ZnLuRbSe3 (Cmcm) | r2SCAN | ΔHf -1.6 eV per atom
LiAlO2 (I-42d) | HSE06 | ΔHf -2.8 eV per atom; vs experimental value: LiAlO2 (P41212): formation enthalpy -1190 kJ/mol (298 K, Kubaschewski's thermochemical tables)
Ga5Cu3Tb2 (P-4m2) | r2SCAN | crystallographic density Dx 8.26 g/cc | formation energy with respect to competing phases 27 meV/atom | total DOS at the Fermi energy 0.31 per eV per atom
Ba2BiSb2 (Immm) | r2SCAN+rVV10 | shear modulus 19 GPa | elastic modulus 50 GPa
Ti5O2 (C2/c), H in an interstitial position | r2SCAN | binding energy Eb of one inserted H atom 0.53 eV | volume change on inserting one H atom 0.7 Å3 | change in total magnetic moment of the cell on adding one H atom 0.00 μB
Nb3SiC (Cmcm), interstitial P | r2SCAN (remark: with one C atom pushed out of its site) | volume change on inserting one P atom 17.7 Å3
wurtzite GaP (P63mc) | HSE06 | calculated band gap Eg 2.2 eV; vs experimental value: GaP (P63mc): band gap 2.19 eV (nanostructure, film, 10 K, photoluminescence excitation)
Tc2WSi (Fm-3m), (331)-oriented surface | r2SCAN | work function Φ 4.5 eV
AlCa3Sb3 (Pnma) | r2SCAN | calculated band gap Eg 0.6 eV; vs experimental value: band gap 0.65 eV
Sc2AsS (R-3m), Cl in an interstitial position | r2SCAN | binding energy Eb of one inserted Cl atom -1.93 eV | volume change on inserting one Cl atom 36.5 Å3 | change in total magnetic moment of the cell on adding one Cl atom 0.00 μB
ScV3O9 (C2/c), (10-1) surface | r2SCAN | γ_surf 0.7 J/m²
SnAg2Te2S (Cmc21), Cu in an interstitial position | r2SCAN+rVV10, against HSE06's band edges | donor ionization energy 0.04 eV | acceptor energy level EA measured from the top of the valence band 0.56 eV | ionisation energy of the defect's deepest level with respect to the closer band edge 0.04 eV
AlHg2AgSe4 (I-4) | r2SCAN+rVV10 | shear modulus 14 GPa | elastic modulus 39 GPa
OsSbS (P21/c) | r2SCAN | ΔHf -0.3 eV per atom
xenotime-type DyAsO4, (100)-oriented surface | r2SCAN (remark: 4f levels left out) | ionization potential (semilocal DFT) 8.24 eV | electron affinity (semilocal DFT) 3.41 eV
Zr36B18PN18 (Pm), spin polarization neglected | r2SCAN | crystallographic density Dx 6.63 g/cc | cohesive energy of the solid 6.90 eV per atom | total DOS at the Fermi energy 0.309 per eV per atom